Mg2LaSmCu4 (#164), superlattice period 2 + 2 | SevenNet-0 (machine-learned potential) | cell volume per atom 20.1 Å³ per atom
InVO4 (#88) | DFT-r2SCAN | cell volume per atom 11.0 Å³ per atom [expt.: InVO4 (Cmcm): volume 13.53 Å³/atom (diffraction)]
Ti4ZnRh (P4/mmm), 1 + 1 superlattice | DFT-PBEsol | cell volume per atom 15.2 Å³ per atom
Ba2ScBiN6 (#123), superlattice period 1 + 1 | r²SCAN+SOC | cell volume per atom 16.1 Å³ per atom
orthorhombic Ga2Se3 (Imm2) | PET-MAD-S 1.6 (machine-learned potential) | cell volume per atom 25.3 Å³ per atom [expt.: Ga2Se3 (Cc): volume 24.56 Å³/atom (diffraction)]
ordered GaAs0.5P0.5 (#29), superlattice period 2 + 2 | DFT-PBEsol | cell volume per atom 21.3 Å³ per atom
HfTiCr4 (Pmma), 2 + 2 superlattice | DFT-HSE06 | cell volume per atom 13.7 Å³ per atom
ordered AlAs0.5P0.5 (#164), superlattice period 2 + 2 | PET-MAD-S 1.6 (machine-learned potential) | cell volume per atom 17.1 Å³ per atom
CsRbZn2P2 (#164) | DFT-r2SCAN | cell volume per atom 27.2 Å³ per atom
YGe2 (#12) | DFT-PBEsol | cell volume per atom 21.0 Å³ per atom
Ta2Mo2CoIrRh2 (#47), superlattice period 1 + 1 | DFT-HSE06 | cell volume per atom 14.5 Å³ per atom
Sc6AsPS4 (#47), superlattice period 1 + 1 | DFT-r2SCAN | cell volume per atom 18.5 Å³ per atom
Nb2V2Pt (P2/m), 1 + 1 superlattice | DFT-PBEsol | cell volume per atom 15.2 Å³ per atom
hcp Au | SevenNet-l3i5 (machine-learned potential) | cell volume per atom 18.2 Å³ per atom [expt.: volume 17.77 Å³/atom (diffraction)]
NiZnGa (P42/mmc) | SCAN+rVV10 | cell volume per atom 14.4 Å³ per atom
KBaSb (#194) | DFT-PBEsol | cell volume per atom 37.4 Å³ per atom
Rb2SrCaP2 (P-4m2) | SCAN | cell volume per atom 35.0 Å³ per atom
D022 NbAl3 (I4/mmm) | DFT-PBEsol | cell volume per atom 15.7 Å³ per atom
AgIn3SbAsSe2 (#25), superlattice period 3 + 3 | DFT-r2SCAN | cell volume per atom 29.9 Å³ per atom
TaNbN2 (Pmm2), 1 + 1 superlattice | DFT-PBEsol | cell volume per atom 11.2 Å³ per atom
Ir2SiGeP2 (#6), superlattice period 1 + 1 | DFT-PBEsol | cell volume per atom 15.3 Å³ per atom
Co2GaGe (#225) | DFT-PBEsol | cell volume per atom 11.8 Å³ per atom
TaVNi6 (#25), superlattice period 1 + 1 | DFT-PBEsol | cell volume per atom 11.4 Å³ per atom
In2BrCl (P4/mmm), 1 + 1 superlattice | DFT (LDA) | cell volume per atom 30.8 Å³ per atom